Computed values

Formula & Space group & Case & experiment & Method & Remark & Result \\
\hline
BN & F-43m, cubic & (110) face, 6.4 Å thin film & - & LAK & - & ionization potential (IP) 6.8 eV \\
Sc2GaN3 & Cmc21, orthorhombic & - & - & HSE03 & - & calculated E_gap 1.9 eV \\
SnGeSSe & Pmc21, orthorhombic & sheet, 3-layer-thick film & - & HSE06@PBE & doubtful & electron affinity χ 4.0 eV \\
CuZr2Sb3 & P-4m2 & - & volume 22.51 Å³/atom (diffraction) & SCAN & - & volume per atom 22 A^3/atom \\